First-principles data

HSE06 gives CsHoZnSe3 in Cmcm a high-frequency dielectric constant of 4.93, a refractive index n of 2.22, a birefringence magnitude of 0.284, a normal-incidence reflectivity from ε∞ of 0.144 and an electronic polarizability αe of 23.8 Å³ per formula unit. r²SCAN predicts that Al2Si2O7 in C2/m has a high-frequency dielectric constant of 2.89, an ε_ion of 9.17, a refractive index n of 1.70, a birefringence magnitude of 0.049, a normal-incidence reflectivity from ε∞ of 0.067 and an electronic polarizability αe of 9.93 Å³ per formula unit. Experiment gives Al2Si2O7 (high-pressure phase) a refractive index of 1.757 (at 589 nm, mean index, synthesised above about 100 kbar, possible OH content). r2SCAN and r2SCAN+rVV10 predicts that InSeS in P21/c has a high-frequency dielectric constant of 7.30, an ε_ion of 4.78, a refractive index n of 2.70, a birefringence magnitude of 0.140, a normal-incidence reflectivity from ε∞ of 0.211 and an electronic polarizability αe of 12.5 Å³ per formula unit. r2SCAN+U and HSE06 gives BaNi2Sn2O7 in I4/mmm a high-frequency dielectric constant of 4.22, an ε_ion of 10.6, a refractive index n of 2.06, a birefringence magnitude of 0.011, a normal-incidence reflectivity from ε∞ of 0.119 and an electronic polarizability αe of 18.1 Å³ per formula unit. r2SCAN+U and HSE06 gives Ni7(TeO3)6Cl2 in R-3 a high-frequency dielectric constant of 3.85, an ε_ion of 3.91, a refractive index n of 1.96, a birefringence magnitude of 0.052, a normal-incidence reflectivity from ε∞ of 0.106 and an electronic polarizability αe of 56.8 Å³ per formula unit. r²SCAN predicts that YRhTe in F-43m has a high-frequency dielectric constant of 15.0, an ε_ion of 4.03, a refractive index n of 3.87, a birefringence magnitude of 0.000, a normal-incidence reflectivity from ε∞ of 0.347 and an electronic polarizability αe of 13.5 Å³ per formula unit. r²SCAN predicts that ZrTa(PO4)3 in R3c has a high-frequency dielectric constant of 2.97, an ε_ion of 6.42, a refractive index n of 1.72, a birefringence magnitude of 0.031, a normal-incidence reflectivity from ε∞ of 0.071 and an electronic polarizability αe of 23.9 Å³ per formula unit. r²SCAN gives Suzuki phase Na6CdCl8 a high-frequency dielectric constant of 2.50, an ε_ion of 2.90, a refractive index n of 1.58, a birefringence magnitude of 0.000, a normal-incidence reflectivity from ε∞ of 0.051 and an electronic polarizability αe of 28.1 Å³ per formula unit. r2SCAN+U and HSE06 predicts that FeTiF6 in P-1 has a high-frequency dielectric constant of 2.51, an ε_ion of 4.78, a refractive index n of 1.59, a birefringence magnitude of 0.067, a normal-incidence reflectivity from ε∞ of 0.051 and an electronic polarizability αe of 8.62 Å³ per formula unit. r²SCAN predicts that β-Ge3N4 in P63/m has a high-frequency dielectric constant of 4.77, an ε_ion of 4.55, a refractive index n of 2.18, a birefringence magnitude of 0.032, a normal-incidence reflectivity from ε∞ of 0.138 and an electronic polarizability αe of 11.5 Å³ per formula unit. Measurements on Ge3N4 (Fd-3m) find a refractive index of 2.4 (Brillouin scattering combined with laser ultrasonics). HSE06 predicts that Ba2PrRuO6 in C2/m has a high-frequency dielectric constant of 5.03, a refractive index n of 2.24, a birefringence magnitude of 0.010, a normal-incidence reflectivity from ε∞ of 0.147 and an electronic polarizability αe of 21.3 Å³ per formula unit. HSE06 gives dilithium metasilicate in Cmc21 a high-frequency dielectric constant of 2.52, a refractive index n of 1.59, a birefringence magnitude of 0.023, a normal-incidence reflectivity from ε∞ of 0.051 and an electronic polarizability αe of 4.69 Å³ per formula unit. Experiment gives it a refractive index of 1.604 (greatest principal value). r2SCAN+U and HSE06 gives CaLaMnCrO6 in Pc a high-frequency dielectric constant of 5.50, an ε_ion of 17.0, a refractive index n of 2.34, a birefringence magnitude of 0.008, a normal-incidence reflectivity from ε∞ of 0.162 and an electronic polarizability αe of 15.9 Å³ per formula unit. r²SCAN gives lead(II) zirconate in R-3c (remark: has imaginary modes) a high-frequency dielectric constant of 5.97, a refractive index n of 2.44, a birefringence magnitude of 0.037, a normal-incidence reflectivity from ε∞ of 0.176, an electronic polarizability αe of 10.5 Å³ per formula unit and a largest ωLO among the polar modes of 649 cm-1. Experiment gives PbZrO3 (Pbam) an electronic permittivity of 4.8 and a refractive index of 2.18 (at 589 nm, middle principal value). HSE06 predicts that half-Heusler ZrRhSb has a high-frequency dielectric constant of 14.2, a refractive index n of 3.77, a birefringence magnitude of 0.000, a normal-incidence reflectivity from ε∞ of 0.337 and an electronic polarizability αe of 12.1 Å³ per formula unit. HSE06 predicts that delafossite LaCuO2 in R-3m has a high-frequency dielectric constant of 4.01, a refractive index n of 2.00, a birefringence magnitude of 0.129, a normal-incidence reflectivity from ε∞ of 0.111 and an electronic polarizability αe of 8.65 Å³ per formula unit.